When LiLaNiSi (space group F-43m) is calculated with B3LYP, the volume per atom is 17.8 A^3/atom.
We ran vdW-DF2 on HfNb4 (space group C2/m) and found that its DOS within ~0.2 eV of EF is 1.553 states/eV per atom.
We ran SevenNet-l3i5 (machine-learned potential) on Pd5CuP (space group P4/mmm) and found that its elastic stiffness constant C44 is 40.40 GPa, its isotropic Poisson ratio (VRH) is 0.347, its polycrystalline longitudinal elastic wave velocity vl is 4.602 km s⁻¹, its speed of sound (shear waves, polycrystal) is 2.226 km s⁻¹ and its elastic Debye temperature θD is 301.7 K.
We ran PET-OMat-S (machine-learned potential) on Sn2Cd3S3Se2 (space group R3m) (remark: without LO-TO splitting) and found that its highest Γ-point phonon frequency is 260 cm^-1.
When ordered Zr0.5Ti2.5S4 (space group Cmmm) (+3% strain applied along the [001] axis) is calculated with BEEF-vdW, the DOS within ~0.4 eV of EF is 0.801 states/eV per atom.
When Ta3Ni4 (space group I4/mmm) (-2% uniaxial strain along [100]) is calculated with r2SCAN, the cell length c is 19.48 angstrom, the ρ is 13.52 g/cc, the avg. NN distance rNN is 2.574 angstrom, the minimum first-shell coordination distance d_min of Ta is 2.573 angstrom, the longest Ta–X distance (X = first-shell neighbor) is 3.182 angstrom and the mean transverse strain ε_trans is 0.790 %.
We ran PET-MAD-S 1.6 (machine-learned potential) on ordered Cd0.25Hg0.75S0.75Se0.25 (space group Amm2) and found that its E_f is -0.37 eV atom⁻¹.
We ran r2SCAN on LuCoGa5 (space group P4/mmm) (+1.6% strain applied along the [110] axis) and found that its cell length a is 4.168 angstrom, its cell length c is 6.650 angstrom, its ρ is 8.373 g/cc, its avg. NN distance rNN is 2.577 angstrom, its minimum first-shell coordination distance d_min of Ga is 2.441 angstrom and its longest Ga–X distance (X = first-shell neighbor) is 2.979 angstrom. Experimentally, unstrained LuCoGa5 (HoCoGa5-type tetragonal, P4/mmm) has a = 4.184, c = 6.718 Å (single crystal).